Rh₅Y₄Sr [P4/mmm, no. 123] was studied in r²SCAN, where its atomic volume equals 20.6 Å^3/atom.

Ca3PBr2Cl [P4/mmm] was studied in PET-OMAD-S (machine-learned potential), where its atomic volume equals 27.1 Å^3/atom.

Within SCAN+rVV10, ZnMg₅GeO₈ [Immm, no. 71] is found to have an atomic volume of 9.8 Å^3/atom.

BiSnAu₃Sb [Cmcm, no. 63] was studied in optB88-vdW, where its atomic volume equals 25.2 Å^3/atom.

tetragonal tungstia [P4/nmm, no. 129] was studied in r²SCAN, where its atomic volume equals 14.0 Å^3/atom. As measured, it has a volume of 13.83 Å³/atom (diffraction).

Within EAM (force field), Ag₃Cu₂Pd₂ [Cm, no. 8] is found to have an atomic volume of 15.0 Å^3/atom.

Within r2SCAN50, Co₂Sr₆C₆P₅N [Pm, no. 6] is found to have an atomic volume of 21.7 Å^3/atom.

WAlLaO₆ [P312, no. 149] was studied in r2SCAN+D3(BJ), where its atomic volume equals 12.7 Å^3/atom.

K2HgCl4 [C2/m] was studied in HSE06, where its atomic volume equals 30.2 Å^3/atom. As measured, K2HgCl4 (Pnma) has a volume of 30.60 Å³/atom (diffraction).

CuMnV₁₀Si₄ [I-42m, no. 121] was studied in PBEsol, where its atomic volume equals 12.3 Å^3/atom.

AuNdSb₂ [P4/nmm, no. 129] was studied in PBEsol, where its atomic volume equals 24.1 Å^3/atom.

CoRh₂Ir₈ [C2/m, no. 12] was studied in r2SCAN+rVV10, where its atomic volume equals 13.7 Å^3/atom.

Within HSE06, rock-salt uranium(III) nitride (remark: doubtful) is found to have an atomic volume of 14.2 Å^3/atom. As measured, it has a volume of 14.56 Å³/atom (diffraction).

AgCo₄Ru₃ [P1, no. 1] was studied in PBEsol, where its atomic volume equals 12.4 Å^3/atom.

Within PBEsol, Hf5VNb2Co4 [I4/mmm] is found to have an atomic volume of 16.0 Å^3/atom.

Within PBEsol, Zr₅C₄N [Immm, no. 71] is found to have an atomic volume of 12.6 Å^3/atom.

Within PBEsol, manganous oxide [P4₂/mmc, no. 131] is found to have an atomic volume of 10.8 Å^3/atom. Experiment gives MnO (Fm-3m) a volume of 10.98 Å³/atom (diffraction).

Ir₆Nb₇ [R-3m, no. 166] was studied in r²SCAN, where its atomic volume equals 16.5 Å^3/atom.

TaRhCu2Ni2 [Imm2] was studied in r2SCAN+rVV10, where its atomic volume equals 12.1 Å^3/atom.

Within MACE-MPA-0 (machine-learned potential), FeTa₃ [Pm-3n, no. 223] is found to have an atomic volume of 16.1 Å^3/atom.

Within PET-OMat-S (machine-learned potential), Co₂LaP₂ [P4/nmm, no. 129] is found to have an atomic volume of 15.1 Å^3/atom.

Within MACE-MPA-0+D3(BJ) (machine-learned potential), SnInI₃ [C2/m, no. 12] is found to have an atomic volume of 39.3 Å^3/atom.

Cd2Hg2SSe3 [Amm2] was studied in HSE06, where its atomic volume equals 28.4 Å^3/atom.

Within WC, Ga₅InPAs₅ [Cm, no. 8] is found to have an atomic volume of 23.6 Å^3/atom.

Within PBEsol, BeCd4S5 [I-4] is found to have an atomic volume of 22.1 Å^3/atom.

Co6Cu [C2/m] was studied in MACE-MPA-0 (machine-learned potential), where its atomic volume equals 11.1 Å^3/atom.

Within PET-OMAD-S+D3(BJ) (machine-learned potential), lithium aluminum diselenide [Pna2₁, no. 33] is found to have an atomic volume of 22.0 Å^3/atom.

Cr2Ag2SbS6 [C2/m] was studied in r²SCAN, where its atomic volume equals 22.7 Å^3/atom.

Within HSE06, Zn₃Cd₃Se₅Te [Cm, no. 8] is found to have an atomic volume of 26.9 Å^3/atom.

In₆PAs₅ [R3, no. 146] was studied in PET-OMAD-S+D3(BJ) (machine-learned potential), where its atomic volume equals 26.9 Å^3/atom.

ZnTiZr₄ [Cmmm, no. 65] was studied in PBEsol, where its atomic volume equals 19.7 Å^3/atom.

TiAg₄Te₄ [I-42m, no. 121] was studied in GAM, where its atomic volume equals 33.1 Å^3/atom.